[hybrid DFT (HSE06)] ordered Cd0.5Zn0.5Se0.5S0.5 in R3m: computed minimum vertical gap between the valence and conduction bands = 1.63 eV [lab value: Cd0.5Zn0.5Se0.5S0.5 (wurtzite, P63mc): band gap = 2.45 eV (film, 300 K, optical transmission)]